Computed values

rhombohedral CuAl in R-3m
functional: MACE-MPA-0 (machine-learned potential)
volume: 13.7 Å³ per atom
experimental value: CuAl (C2/m): volume = 14.03 Å³/atom (diffraction)

rhombohedral PbSi5N8 in R-3m, biaxially strained by +4.5% in the (0001) plane, cell otherwise fixed
functional: r2SCAN
remark: doubtful
mean electronic relative permittivity: 6.226

trigonal As2O3 in P-3m1
functional: AM05
theoretical smallest direct gap: 1.524 eV
experimental value: As2O3 (monoclinic, P21/c): band gap = 4.0 eV

rhombohedral Mg2Ge2N3Cl3 in R3
functional: PET-OMAD-S (machine-learned potential)
formation energy: -0.73 eV per atom